Computed values

InGaScAlO6 (R3), +1% uniaxial strain along [0001], other dimensions held | GGA-PBEsol | energy difference ΔE with respect to the unstrained lattice: 0.774 meV/atom | uniaxial tensile stress (negative in compression): 2.843 GPa
L10 NiZn (P4/mmm), +3% biaxial strain in the (001) plane | PET-MAD-S 1.6 (machine-learned potential) | mean atomic volume: 11.6 Å³ per atom; vs measured: unstrained NiZn (P4/mmm): volume 12.19 Å³/atom (diffraction)
tin(IV) selenide, two-dimensional crystal, +2.4% uniaxial strain in its plane, at right angles to a shortest lattice vector | PET-OMat-S (machine-learned potential) (remark: without LO-TO splitting) | top zone-centre optical mode: 246 cm^-1
SnSi4 (Cm) | SevenNet-0 (machine-learned potential) | formation energy from the elements: 0.08 eV per atom
Pb2SnTiO6 (P4mm) | GGA-PBEsol | lowest optical phonon frequency at Γ (imaginary shown as negative): -90.67 cm^-1 | orientationally averaged electronic relative permittivity ε_r,∞: 6.766 | direction-averaged n(0): 2.601 | Δn (n_e − n_o): -0.073
Mg6TeSO12 (R-3) | GGA-PBE (remark: doubtful: it includes the strain energy of another functional's geometry) | formation energy from the elements: -1.93 eV per atom
Ga4Al2SbPAs4 (C2), +1% biaxial strain in the (001) plane | GGA-PBEsol | first-shell Ga bond distance (max.): 2.592 angstrom | out-of-plane strain normal to (001): -0.948 %
Zr3VN (Cmcm) | PET-OMat-S (machine-learned potential) (remark: without LO-TO splitting) | top zone-centre optical mode: 497 cm^-1
NbMoSe4, two-dimensional crystal | RPBE | work function: 5.48 eV
WSiC2 (R3m) | MACE-MPA-0 (machine-learned potential) (remark: without LO-TO splitting) | top zone-centre optical mode: 699 cm^-1
Bi4Se3 (R-3m) | GGA-PBEsol | mean atomic volume: 29.6 Å³ per atom; vs measured: volume 30.08 Å³/atom (diffraction)
Ta3NbO10 (Pm), -2.4% biaxial strain in the (001) plane | PET-OMAD-S (machine-learned potential) | mean atomic volume: 13.5 Å³ per atom
In3TeSeS (Cm), +2% biaxial strain in the (100) plane | HSE (remark: doubtful: the step to a band edge, which was taken from another method's bands, may not hold here) | calculated bandgap: 0.99 eV
CuPt-type InGaAs2, +3% biaxial strain in the (0001) plane | r2SCAN+D3(BJ) | mean atomic volume: 26.4 Å³ per atom
Zn4TeSe3 (P-43m) | GGA-PBE | mean atomic volume: 25.0 Å³ per atom
tin tetrafluoride (I4/mmm), +1.6% biaxial strain in the (001) plane | rev-vdW-DF2 | mean atomic volume: 13.8 Å³ per atom; vs measured: unstrained SnF4 (I4/mmm): volume 13.01 Å³/atom (diffraction)
Ba2ZrSnO6 (P4/mmm) | rigid-ion Morse (force field) | incompressibility: 167 GPa
RhZr (Pm-3m) | GGA-PBE | mass density: 9.023 g/cm³ | mean nearest-neighbour distance: 2.852 angstrom | unit-cell edge length a: 3.293 angstrom | average Rh-site bond length (8 nearest neighbors): 2.852 angstrom; vs measured: a = 3.255 Å (diffraction)
CsScCl3 (P63/mmc) | DFT-LDA | average DOS within approximately ±0.2 eV of the Fermi level: 0.477 states/eV per atom
triiron tetraselenide (C2/m), spins ferromagnetic | WC | average DOS within approximately ±0.4 eV of the Fermi level: 0.874 states/eV per atom | spin polarization near the Fermi level: -19.42 % | maximum atom-resolved spin moment: 1.125 μB; vs measured: Fe3Se4 (monoclinic, pseudo NiAs type, C2/m): ordered moment 2.89 μB (powder, for Fe, 4.2 K, Fe(1) site, 2(c), neutron diffraction)
rhombohedral BFO (R3c), +1% uniaxial strain along [0001] | GGA-PBEsol (remark: not the ground state; doubtful) | mean atomic volume: 11.6 Å³ per atom; vs measured: unstrained BiFeO3 (R3c): volume 12.40 Å³/atom (10 K, diffraction)
GeTi3C3Sn (Pmmm) | SevenNet-l3i5 (machine-learned potential) | lowest optical phonon frequency at Γ (imaginary shown as negative): -280.5 cm^-1
CaZn2Sb2 (P-3m1) | GGA-PBEsol | average DOS within approximately ±0.2 eV of the Fermi level: 0.028 states/eV per atom
SrPbRu2O6 (I-42m) | DFT-LDA (remark: doubtful: it includes the strain energy of another functional's geometry) | formation energy from the elements: -1.69 eV per atom
Au4In3Sn (Pmm2), -1.2% uniaxial strain along [001] | GGA-PBE | average DOS within approximately ±0.2 eV of the Fermi level: 0.322 states/eV per atom | uniaxial tensile stress (negative in compression): -0.568 GPa
Cd4SSe2Te (P3m1), +0.5% biaxial strain in the (0001) plane | r²SCAN | mean atomic volume: 29.7 Å³ per atom
molybdenum ditelluride (P21/m) | DFT-LDA | mean atomic volume: 24.8 Å³ per atom; vs measured: MoTe2 (P63/mmc): volume 24.96 Å³/atom (diffraction)
hcp Al (P63/mmc) | PET-OMat-S (machine-learned potential) (remark: without LO-TO splitting) | top zone-centre optical mode: 286 cm^-1
PtSeTe (P3m1), +2% uniaxial strain along [1-100] | GGA-PBEsol | average DOS within approximately ±0.2 eV of the Fermi level: 0.343 states/eV per atom | average v_F: 5.153 10⁵ m/s
HfTi2IrSi4 (Pm), +2.4% biaxial strain in the (001) plane | GGA-PBE | mean atomic volume: 15.5 Å³ per atom
Sc2Ta2Al3GaSi4 (C2), -3% biaxial strain in the (001) plane | PET-OMat-S (machine-learned potential) | mean atomic volume: 15.8 Å³ per atom
Fe3Co8Pd (P2/m), +2% biaxial strain in the (010) plane | GGA-PBEsol | average DOS within approximately ±0.4 eV of the Fermi level: 1.112 states/eV per atom | spin polarization near the Fermi level: -50.22 % | maximum atom-resolved spin moment: 2.640 μB | energy difference ΔE with respect to the unstrained lattice: 5.836 meV/atom | average in-plane stress (tensile positive): 3.848 GPa